Computed values

With hybrid DFT (HSE06), we obtain for ordered Al2S0.5Se2.5 [C2/m, no. 12] a calculated band gap E_g of 0.95 eV.

Calculations on LiKCsSb [P2_1/m, no. 11] (using the CsRbLiSb cell parameters) with DD-r2SCANH yield a calculated band gap E_g of 1.97 eV.

Calculations on ordered Zn0.2Cd0.8Se [I-4, no. 82] with DFT (PBEsol) yield a calculated band gap E_g of 0.58 eV.

Calculations on SnAg2CaSe4 [I-42m, no. 121] (using the CaAg2SnS4 cell parameters) with evGW0@r2SCAN yield a calculated band gap E_g of 1.87 eV.

With hybrid DFT (HSE06), we obtain for YPd5Al4 [P4/mmm] (-1.5% uniaxial strain along [100]) a calculated band gap E_g of 0.00 eV.

Calculations on SnMg6O8 [Fm-3m, no. 225] with hybrid DFT (HSE06) yield a calculated band gap E_g of 5.61 eV.

Calculations on tungsten triselenide [C2/m, no. 12] with DFT (PBEsol) yield a calculated band gap E_g of 0.00 eV.

With hybrid DFT (HSE06), we obtain for Pb2S3 [C2/c, no. 15] a calculated band gap E_g of 1.22 eV.

With HSE06+D3(BJ), we obtain for PdO2F2 [P-1] (+2.4% biaxial strain in the (100) plane, other dimensions held) a calculated band gap E_g of 2.10 eV.

Calculations on Fe4Co5 [I4/mmm] with hybrid DFT (HSE06) yield a calculated band gap E_g of 0.00 eV.

Experimentally, Ge3Bi2Te6 (R-3m) at ambient pressure has a band gap of 0.24 eV (0 K). With DFT (r2SCAN), we obtain for Ge3Bi2Te6 [R3m, no. 160] (at 6 GPa) a calculated band gap E_g of 0.00 eV.

With HISS, we obtain for Cd2Sn2Sb3P [C2] a calculated band gap E_g of 0.62 eV.

Calculations on Ru3V5 [P4/mmm, no. 123] (+0.75% equibiaxial strain in (001)) with rVV10 yield a calculated band gap E_g of 0.00 eV.

Calculations on Sr2TaNO3 [Immm] (-1.5% biaxial strain in the (001) plane) with DFT (r2SCAN) yield a calculated band gap E_g of 1.04 eV.

With PBE0, we obtain for C16H11N3 [P-1, no. 2] (at 3 GPa) a calculated band gap E_g of 2.98 eV.

Calculations on ordered Pd4Te0.5Se0.5 [C2, no. 5] (-1% equibiaxial strain in (001)) with hybrid DFT (HSE06) yield a calculated band gap E_g of 0.00 eV.

Calculations on FeNaH3 [P6_3/mmc, no. 194] (spiral magnetic structure, 90° turn angle) with AM05 yield a calculated band gap E_g of 0.00 eV.

Calculations on cupric oxide [R3m, no. 160] ((0001) in-plane biaxial strain of +2.4%, no out-of-plane cell relaxation) with DFT (PBEsol) yield a calculated band gap E_g of 0.00 eV.

Calculations on PdSi2 [Pnnm, no. 58] with DFT (PBEsol) yield a calculated band gap E_g of 0.00 eV.

With DD-r2SCANH, we obtain for PdCs2F3Br [Amm2, no. 38] a calculated band gap E_g of 5.61 eV.

With HISS, we obtain for C6H8N8S8 [C2/m, no. 12] (at 3 GPa) a calculated band gap E_g of 0.00 eV.

With hybrid DFT (HSE06), we obtain for CoRb2F6 [Fm-3m, no. 225] (ε_[001] = -1.2%, uniaxial) a calculated band gap E_g of 2.53 eV.

With hybrid DFT (HSE06), we obtain for ScPtCo2 [P4/mmm] (spins 90° spiral) a calculated band gap E_g of 0.00 eV.

With hybrid DFT (HSE06), we obtain for CuAuS [Cmcm, no. 63] a calculated band gap E_g of 0.74 eV.

Calculations on Ti2Sc4N [I4/mmm, no. 139] with MVS yield a calculated band gap E_g of 0.00 eV.

Calculations on Ag3SO4F [P-43m, no. 215] with hybrid DFT (HSE06) yield a calculated band gap E_g of 2.59 eV.

In experiments on IrTaGe (cubic half-Heusler (LiAlSi-type), F-43m), the band gap is 1.64 eV (ceramic, 300 K, UV-vis diffuse reflectance). With hybrid DFT (HSE06), we obtain for IrTaGe [P4/nmm, no. 129] a calculated band gap E_g of 0.00 eV.

Calculations on Zn5MgO6 [C222, no. 21] with HSE06+D3(BJ) yield a calculated band gap E_g of 2.80 eV.

With MS2, we obtain for KLa2NbO6 [C2/m] a calculated band gap E_g of 4.04 eV.

With hybrid DFT (HSE06), we obtain for Li3KH4Se4 [P2, no. 3] a calculated band gap E_g of 3.68 eV.

With HSE12+SOC, we obtain for In3AuCa [I4mm, no. 107] a calculated band gap E_g of 0.00 eV.

With hybrid DFT (HSE06), we obtain for MgFe2MnN [P4/mmm, no. 123] ((001) in-plane biaxial strain of +2%, no out-of-plane cell relaxation) a calculated band gap E_g of 0.00 eV.